As measured, Ga0.25Al0.75N (alloy, wurtzite, P63mc) has a band gap of 5.25 eV (film, 300 K, deep-UV photoluminescence).
Q: What does DFT-PBE give for ordered Ga0.25Al0.75N [I-42m, no. 121] ((100) biaxial strain, ε = -1.5%)?
A: The theoretical smallest direct gap is 3.330 eV.

In the lab, unstrained SrO (NaCl structure, Fm-3m) shows a smallest direct gap of 5.79 eV (2 K, at X).
Q: What does GLLB-SC give for rock-salt SrO [Fm-3m] (-1% biaxial strain in the (111) plane)?
A: The theoretical smallest direct gap is 6.913 eV.

Task: estimate the DFT-HSE06 result for antifluorite potassium selenide (2 GPa).
Answer: theoretical smallest direct gap 3.458 eV

Experimentally, BeTe (F-43m) has a smallest direct gap of 4.2 eV.
Task: estimate the GW (G0W0@LDA) result for B3 beryllium telluride.
Answer: theoretical smallest direct gap 4.653 eV

Experiment gives ZnTe (P63mc) a band gap of 2.3 eV (nanostructure, micro-photoluminescence of single nanowires at room temperature).
Task: estimate the DFT-PBEsol result for hexagonal zinc telluride [P63mc, no. 186].
Answer: theoretical smallest direct gap 1.311 eV

Measurements on unstrained SrCl2 (Fm-3m) find a band gap of 7.5 eV.
Q: What does HSE06@PBE give for fluorite-type SrCl2 [Fm-3m] (-3% uniaxial strain along [111])?
A: The theoretical smallest direct gap is 6.844 eV.

Task: estimate the DFT-r2SCAN result for CuRhO2 [R-3m] (on the lattice of CuAlO2).
Answer: theoretical smallest direct gap 1.462 eV

As measured, BN (hexagonal layered, P63/mmc) has a smallest direct gap of 6.36 eV (film, 300 K, photocurrent excitation spectroscopy).
Task: estimate the GFN1-xTB (tight binding) result for w-boron nitride [P63mc, no. 186] (2.5 GPa).
Answer: theoretical smallest direct gap 9.709 eV

Experimentally, unstrained ZnS (zinc blende, F-43m) has a band gap of 3.68 eV (direct, bulk).
Task: estimate the rev-vdW-DF2 result for zinc-blende ZnS [F-43m] (+1.6% biaxial strain in the (001) plane).
Answer: theoretical smallest direct gap 1.853 eV

Experimentally, BP (F-43m) has a smallest direct gap of 4.25 eV (film, photo- and electroreflectance).
Task: estimate the DFT-HSE06 result for zinc-blende boron phosphide [F-43m, no. 216] (ε_[111] = -3%, uniaxial).
Answer: theoretical smallest direct gap 4.020 eV

Q: What does PBE0 give for Al2AsSb [P-4m2]?
A: The theoretical smallest direct gap is 1.966 eV.

Q: What does DFT-r2SCAN give for ordered Si0.5Ge0.25Sn0.25 [Fmm2, no. 42] (ε_[010] = -0.5%, uniaxial) (remark: doubtful: the gap is so narrow that the bands may be crossed or inverted)?
A: The theoretical smallest direct gap is 0.347 eV.

In the lab, BaO (NaCl type, Fm-3m) at ambient pressure shows a smallest direct gap of 3.98 eV (single crystal, 2 K, direct gap at X point).
Task: estimate the GW (G0W0@PBEsol) result for rock-salt barium oxide (6 GPa).
Answer: theoretical smallest direct gap 2.935 eV

Task: estimate the GW (G0W0@PBE) result for ordered Ge0.25Si0.75 [P3m1, no. 156] ((0001) biaxial strain, ε = +1.6%).
Answer: theoretical smallest direct gap 0.989 eV

Q: What does LAK give for Na1 Nb1 S2 [P63/mmc, no. 194]?
A: The theoretical smallest direct gap is 1.474 eV.

As measured, SiC (3C, F-43m) has a smallest direct gap of 6.0 eV (298 K).
Task: estimate the GW (G0W0@PBEsol) result for 2H-silicon carbide.
Answer: theoretical smallest direct gap 4.987 eV

Task: estimate the MS2 result for SiGe [R-3m].
Answer: theoretical smallest direct gap 0.976 eV

Task: estimate the revTPSS result for ordered CdS0.5Se0.5 [P-4m2, no. 115] ((001) biaxial strain, ε = -1.6%).
Answer: theoretical smallest direct gap 0.882 eV

As measured, GaAs0.75Sb0.25 (alloy, F-43m) has a band gap of 1.08 eV (film, 300 K, photoemission).
Task: estimate the DFT (LDA) result for ordered GaAs0.75Sb0.25 [I-42m, no. 121].
Answer: theoretical smallest direct gap 0.223 eV

Task: estimate the DFT-PBEsol result for ordered Sc0.5Al0.5N [R-3m, no. 166] (under +2.25% shear between [0001] and [11-20]).
Answer: theoretical smallest direct gap 2.460 eV

As measured, Si (diamond, Fd-3m) at ambient pressure has a smallest direct gap of 3.4 eV (approximate).
Q: What does r²SCAN+rVV10 give for diamond cubic silicon [Fd-3m, no. 227] (4 GPa)?
A: The theoretical smallest direct gap is 2.766 eV.

In the lab, unstrained AlH3 (R-3c) shows an optical gap of 3.72 eV (powder, UV-vis diffuse reflectance absorption edge).
Task: estimate the HSE06@PBE result for alpha-aluminum hydride ((0001) biaxial strain, ε = +1.5%).
Answer: theoretical smallest direct gap 3.709 eV

In the lab, unstrained ZnO (zinc blende, F-43m) shows a band gap of 3.27 eV.
Q: What does SCAN give for B3 zinc oxide ((001) biaxial strain, ε = +1.5%)?
A: The theoretical smallest direct gap is 0.985 eV.

Experimentally, BAs (zinc blende, F-43m) at ambient pressure has a smallest direct gap of 4.12 eV (300 K, spectroscopic ellipsometry).
Q: What does GW (G0W0@PBE) give for zinc-blende boron arsenide (6 GPa)?
A: The theoretical smallest direct gap is 4.164 eV.

When unstrained TiO2 (anatase, I41/amd) is measured, the smallest direct gap is 3.5 eV.
Q: What does HSE03 give for anatase TiO2 [I41/amd] (+2% biaxial strain in the (001) plane)?
A: The theoretical smallest direct gap is 3.608 eV.

Task: estimate the PW91 result for ordered Sc0.5In0.5N [R-3m, no. 166] ((10-10) biaxial strain, ε = -2.4%).
Answer: theoretical smallest direct gap 2.752 eV

Task: estimate the HSE06@PBE result for antifluorite sodium selenide (3 GPa).
Answer: theoretical smallest direct gap 3.276 eV

In the lab, RuS2 (Pa-3) shows a smallest direct gap of 1.85 eV.
Q: What does DFT-HSE06 give for pyrite-type ruthenium disulfide?
A: The theoretical smallest direct gap is 1.958 eV.

Task: estimate the HSE06@PBE result for Al1 As1 In1 P1 [P3m1, no. 156] ((0001) plane strained biaxially by +2.4%, remaining dimensions unchanged).
Answer: theoretical smallest direct gap 1.682 eV

Task: estimate the vdW-DF-C09 result for B2NP [I-42d] (+1% biaxial strain in the (110) plane).
Answer: theoretical smallest direct gap 2.307 eV

Q: What does DFT-PBEsol give for YScGa2N4 [P4mm] (on the lattice of YScIn2N4)?
A: The theoretical smallest direct gap is 0.286 eV.

In experiments on Sr3NSb (Pm-3m), the optical gap is 1.15 eV (at an unstated temperature, by diffuse reflectance, on a powder).
Task: estimate the LDA+SOC result for antiperovskite Sr3NSb [Pm-3m] (remark: doubtful: the gap is so narrow that the bands may be crossed or inverted).
Answer: theoretical smallest direct gap 0.127 eV